Computed values

Q: What does DFT (PBE) give for TiSiO<sub>4</sub> (space group P-6m2)?
A: The lattice constant a is 5.628 Å and the lattice constant c is 9.141 Å.

Q: What does DFT (r2SCAN) give for Al at the Hg position (Al<sub>Hg</sub>) in metacinnabar (HgS) (1/16 substitution)?
A: The lattice constant a is 5.920 Å, the mean distance from the doped site to its 4 nearest neighbours is 2.292 Å and the change in volume per atom is -0.848 %.

Task: estimate the PBE+D3(BJ) result for As substituting for Te (site 2 of 2) in InGa3Te2S2 (space group P3m1) (1 in 8).
Answer: lattice constant a 3.900 Å, lattice constant c 16.11 Å, mean distance from the doped site to its 3 nearest neighbours 2.447 Å and change in volume per atom -2.149 %

Task: estimate the DFT (PBE) result for Pd at the Ni position (Pd<sub>Ni</sub>) in NiAl (space group Cmmm) (doped with 6.25% palladium and biaxially strained by -2% in the (110) plane).
Answer: lattice constant a 4.010 Å, lattice constant b 4.180 Å, lattice constant c 2.836 Å, mean distance from the doped site to its 8 nearest neighbours 2.549 Å and change in volume per atom 1.025 %

Q: What does DFT (PBEsol) give for Ga<sub>3</sub>AlP<sub>3</sub>As (space group R3m)?
A: The lattice constant a is 3.888 Å and the lattice constant c is 38.11 Å.

Task: estimate the DFT (PBEsol) result for Ga<sub>3</sub>Al<sub>3</sub>P<sub>2</sub>As<sub>4</sub> (space group P3m1).
Answer: lattice constant a 3.948 Å and lattice constant c 19.50 Å

Task: estimate the DFT (PBE) result for GaAl<sub>2</sub>Sb<sub>3</sub> (space group P3m1).
Answer: lattice constant a 4.404 Å and lattice constant c 10.78 Å

Experimentally, PbI2 (R-3m) has a = 4.557, c = 20.937 Å (diffraction). Experimentally, PbI2 (2H, P-3m1) has a density of 6.16 g/cm³.
Q: What does PBE+D3(BJ) give for 6R-PbI2 (space group R-3m)?
A: The lattice constant a is 4.550 Å, the lattice constant c is 21.16 Å, the density is 6.054 g/cm³, the mean distance to the nearest neighbour is 3.238 Å and the mean spacing of the layers is 7.053 Å.

Task: estimate the DFT (r2SCAN) result for TaWC (space group P3m1).
Answer: lattice constant a 3.087 Å and lattice constant c 4.756 Å

Q: What does DFT (PBE) give for Ti<sub>4</sub>CN<sub>3</sub> (space group Cmmm)?
A: The lattice constant a is 6.041 Å, the lattice constant b is 8.539 Å and the lattice constant c is 3.014 Å.

Q: What does PBE+D3(BJ) give for Br at the S position (Br<sub>S</sub>) in In<sub>2</sub>Ga<sub>2</sub>SSe<sub>3</sub> (space group P3m1) (1/4 substitution)?
A: The lattice constant a is 3.894 Å, the lattice constant c is 16.21 Å, the mean distance from the doped site to its 3 nearest neighbours is 2.778 Å and the change in volume per atom is 1.878 %.

Measurements on LiAlO2 (P41212) find a = 5.169, c = 6.268 Å (γ).
Task: estimate the DFT (PBE) result for LiAlO<sub>2</sub> (space group P4<sub>1</sub>2<sub>1</sub>2).
Answer: lattice constant a 5.229 Å and lattice constant c 6.303 Å

Task: estimate the DFT (PBEsol) result for Al at the Zn position (Al<sub>Zn</sub>) in TiPdCdZn (space group Pmm2) (doped with 12.5% aluminum).
Answer: lattice constant a 3.001 Å, lattice constant b 4.575 Å, lattice constant c 4.673 Å, mean distance from the doped site to its 12 nearest neighbours 2.836 Å and change in volume per atom 0.347 %

Task: estimate the DFT (PBEsol) result for In at the Sn position (In<sub>Sn</sub>) (site 1 of 2) in Sn<sub>2</sub>GeSiO<sub>8</sub> (space group Imm2) (1/8 substitution).
Answer: lattice constant a 6.468 Å, lattice constant b 6.469 Å, lattice constant c 6.014 Å, mean distance from the doped site to its 6 nearest neighbours 2.101 Å and change in volume per atom 0.717 %

Task: estimate the DFT (PBEsol) result for Au at the Cd position (Au<sub>Cd</sub>) in defect chalcopyrite CdAl<sub>2</sub>S<sub>4</sub> (1/5 substitution).
Answer: lattice constant a 5.538 Å, lattice constant c 10.01 Å, mean distance from the doped site to its 4 nearest neighbours 2.446 Å and change in volume per atom -0.550 %

Task: estimate the DFT (PBEsol) result for W at the Mo position (W<sub>Mo</sub>) in MoGeSi (space group I4mm) (1/9 substitution).
Answer: lattice constant a 3.247 Å, lattice constant c 8.012 Å, mean distance from the doped site to its 10 nearest neighbours 2.656 Å and change in volume per atom 0.091 %

Task: estimate the DFT (PBE) result for TiMoRe<sub>2</sub> (space group Fm-3m).
Answer: lattice constant a 6.249 Å, density 14.05 g/cm³, mean distance to the nearest neighbour 2.706 Å and shortest distance between two atoms 2.706 Å

Task: estimate the DFT (PBE) result for Hf<sub>2</sub>ZrC<sub>3</sub> (space group Immm).
Answer: lattice constant a 3.300 Å, lattice constant b 4.668 Å and lattice constant c 9.903 Å

Q: What does DFT (PBE) give for Zr<sub>4</sub>CdAlC<sub>2</sub> (space group P-6m2) (at a (0001) biaxial strain of -0.75%)?
A: The lattice constant a is 3.296 Å and the lattice constant c is 15.07 Å.

When KH2N (P21/m) is measured, the density is 1.59 g/cm³.
Task: estimate the DFT (r2SCAN) result for KH<sub>2</sub>N (space group P4<sub>2</sub>/ncm).
Answer: lattice constant a 4.984 Å, lattice constant c 8.110 Å, density 1.817 g/cm³, mean distance to the nearest neighbour 1.478 Å and shortest distance between two atoms 1.027 Å

Q: What does DFT (LDA) give for Mg3Zn5S8 (space group Pm)?
A: The lattice constant a is 6.632 Å, the lattice constant b is 3.821 Å, the lattice constant c is 12.53 Å, the density is 3.433 g/cm³, the mean distance to the nearest neighbour is 2.318 Å and the β of the conventional cell is 90.01 °.

Task: estimate the DFT (PBE) result for SiO<sub>2</sub> (space group Pna2<sub>1</sub>).
Answer: lattice constant a 5.137 Å, lattice constant b 7.129 Å and lattice constant c 5.097 Å

Q: What does DFT (PBEsol) give for In at the Sn position (In<sub>Sn</sub>) (4-fold site) in γ-Sn<sub>3</sub>N<sub>4</sub> (1/12 substitution)?
A: The lattice constant a is 9.065 Å, the mean distance from the doped site to its 4 nearest neighbours is 2.150 Å and the change in volume per atom is 0.688 %.

Task: estimate the DFT (PBE) result for NbReSi<sub>4</sub> (space group C2/m).
Answer: lattice constant a 8.561 Å, lattice constant b 3.230 Å, lattice constant c 6.507 Å, density 7.806 g/cm³, mean distance to the nearest neighbour 2.633 Å and β of the conventional cell 112.2 °

In experiments on SrCd2Sb2 (P-3m1), a = 4.709, c = 7.822 Å (diffraction).
Q: What does DFT (PBE) give for SrCd<sub>2</sub>Sb<sub>2</sub> (space group P-3m1)?
A: The lattice constant a is 4.794 Å, the lattice constant c is 7.895 Å, the density is 5.876 g/cm³, the mean distance to the nearest neighbour is 3.015 Å and the shortest distance between two atoms is 2.919 Å.

Q: What does DFT (LDA) give for ScYAlN<sub>3</sub> (space group P3m1)?
A: The lattice constant a is 3.157 Å and the lattice constant c is 7.651 Å.

Q: What does DFT (PBEsol) give for Cl at the S position (Cl<sub>S</sub>) (4-fold site) in CuCrS<sub>2</sub> (space group R3m) (1/14 substitution)?
A: The lattice constant a is 3.446 Å, the lattice constant c is 18.25 Å, the mean distance from the doped site to its 4 nearest neighbours is 2.401 Å and the change in volume per atom is -0.255 %.

Task: estimate the DFT (PBE) result for Cd<sub>3</sub>Be<sub>2</sub>S<sub>5</sub> (space group Cm).
Answer: lattice constant a 6.701 Å, lattice constant b 3.869 Å and lattice constant c 16.46 Å

Task: estimate the DFT (r2SCAN) result for Zn substituting for Cd in Cd2SnO4 (space group Pbam) (1 in 8).
Answer: lattice constant a 5.542 Å, lattice constant b 9.947 Å, lattice constant c 3.194 Å, mean distance from the doped site to its 6 nearest neighbours 2.239 Å and change in volume per atom -1.787 %

Q: What does DFT (r2SCAN) give for Sr<sub>2</sub>SnZrO<sub>6</sub> (space group I4/m)?
A: The lattice constant a is 5.742 Å, the lattice constant c is 8.277 Å, the density is 5.855 g/cm³, the mean distance to the nearest neighbour is 2.174 Å and the mean distance from Sr to its 8 nearest neighbours is 2.748 Å.

Q: What does DFT (PBEsol) give for Ca at the Y position (Ca<sub>Y</sub>) in YHfC<sub>4</sub> (space group Pmmm) (doped with 16.7% calcium)?
A: The lattice constant a is 2.723 Å, the lattice constant b is 3.627 Å, the lattice constant c is 6.148 Å, the mean distance from the doped site to its 14 nearest neighbours is 2.788 Å and the change in volume per atom is 0.334 %.

Task: estimate the DFT (PBE) result for Al at the Hg position (Al<sub>Hg</sub>) in ordered Cd<sub>0.5</sub>Hg<sub>0.5</sub>Se (space group P-4m2) (doped with 12.5% aluminum and biaxially strained by +0.5% in the (001) plane).
Answer: lattice constant a 4.435 Å, lattice constant c 6.140 Å, mean distance from the doped site to its 4 nearest neighbours 2.462 Å and change in volume per atom -0.668 %